MgPbSrH6 in P3m1, No. 156, +3.6% shear deformation between [0001] and [1-100] | HSE06+BSE | median photon energy hν for optical transitions 4.118 eV
fct PtCo, biaxial ε∥ = +3%, (001) plane | DFT-LDA | average volume per atom 12.9 Å³ per atom [experiment: unstrained PtCo (P4/mmm): volume = 13.34 Å³/atom (diffraction)]
CS2 in P42/mnm | MACE-MPA-0+D3(BJ) (machine-learned potential) (remark: doubtful: it relaxed to a cell whose proportions differ from the given one's by over 8%) | average volume per atom 27.9 Å³ per atom
W3S2Se2Te2 in P3m1, at 1 GPa | r2SCAN+rVV10 | me* 0.56 mₑ